First-principles data

NaNiTiO4 [P21/m] by r2SCAN → largest atomic moment 0.86 μB, magnetisation 0.14 T, lead of parallel spins over the best other order 10 meV per magnetic atom
CsSrH3 [Pm-3m] by r2SCAN → electronic permittivity by r2SCAN 3.03
ScTeCl [Pmmn] by r2SCAN+rVV10 → magnetic moment 0.00 μB per atom
K$_{3}$NBr$_{6}$ [C2/m, No. 12] by r2SCAN → electronic permittivity by r2SCAN 3.38
NiFe2TcO6 [R3] by r2SCAN+U → magnetic moment 0.50 μB per atom
RhPd$_{8}$As [C2/m, No. 12] by PBE → density 11.19 g/cm³, energy above competing phases 36 meV/atom, cohesive energy 3.96 eV/atom, states at Fermi level 1.54 per eV per atom
Li$_{7}$Zn$_{2}$F$_{11}$ [P1, No. 1] by r2SCAN → volume 9.4 Å³ per atom
Pr$_{2}$Co$_{3}$Si$_{5}$ [Ibam, No. 72] by PBE → bulk modulus 133 GPa
LaCoSi [I4$_{1}$md, No. 109] by r2SCAN → volume 20.8 Å³ per atom
Pt$_{2}$Sn$_{3}$Te$_{3}$ [R-3, No. 148] by r2SCAN → top edge of the filled d states -2.42 eV
Mn$_{2}$PdPt [I4/mmm, No. 139] by PBE → formation energy -0.38 eV per atom
BaHSeI [C2/m] by r2SCAN → density 3.99 g/cm³, energy above competing phases 12 meV/atom, cohesive energy 3.42 eV/atom
barium fluoride (BaF$_{2}$) [P4/nmm, No. 129] by PBE0 → magnetic moment 0.00 μB per atom
Tl$_{2}$HgTe$_{2}$ [P2$_{1}$/c, No. 14] by HSE06 → calculated band gap 0.68 eV
RbFeSe$_{2}$ [C2/c, No. 15] by r2SCAN+rVV10 → volume 29.0 Å³ per atom
Mg4MnO5 [P-6m2] by r2SCAN+U → formation energy -2.78 eV per atom
Li2Ni3H4 [I4/mmm] by r2SCAN → formation energy -0.13 eV per atom
Sb$_{2}$Si$_{2}$O$_{7}$ [Imm2, No. 44] by HSE06 → calculated band gap 5.53 eV
TaOI$_{2}$ [C2/m, No. 12] by HSE06 → calculated band gap 1.70 eV
SmMo$_{2}$Al$_{4}$ [I4/mmm, No. 139] by r2SCAN → volume 17.5 Å³ per atom
InThSe$_{3}$ [P-3m1, No. 164] by r2SCAN+rVV10 → magnetic moment 0.00 μB per atom
CsFe$_{2}$F$_{7}$ [Cmmm, No. 65] by r2SCAN+U → largest atomic moment 4.03 μB, magnetisation 0.00 T, lead of parallel spins over the best other order -124 meV per magnetic atom
CeZnF$_{6}$ [R-3, No. 148] by r2SCAN+U → magnetic moment 0.00 μB per atom
Rb$_{2}$TlInF$_{6}$ [Fm-3m, No. 225] by HSE06 → formation energy -2.58 eV per atom
Na$_{5}$Fe$_{4}$(O$_{2}$)(PO$_{4}$)$_{5}$ [C2, No. 5] by r2SCAN+U → density 2.90 g/cm³, energy above competing phases 74 meV/atom
Sr$_{2}$Fe$_{3}$NiAs$_{4}$ [Ccce, No. 68] by r2SCAN → magnetic moment 0.00 μB per atom
PtAl [I4/m, No. 87] by r2SCAN → calculated band gap 0.00 eV; vs experiment: PtAl (P213): band gap 0 eV (a metal, no gap)
MnFe$_{5}$Pt$_{2}$ [P-4m2, No. 115] by r2SCAN → volume 13.3 Å³ per atom
Rb$_{2}$VO$_{2}$(AsO$_{4}$) [P2$_{1}$, No. 4] by r2SCAN → calculated least direct gap 3.38 eV
Cs3RbAl4Cl16 [Pm] by r2SCAN → magnetic moment 0.00 μB per atom
BaPtBi [P-6m2] by r2SCAN → volume 31.4 Å³ per atom
LiMgPdSn-type MnCoNiAl by HSE06 → magnetic moment 1.26 μB per atom; vs experiment: MnCoNiAl (alloy, Pm-3m): saturation moment per atom 1.225 μB (magnetometry)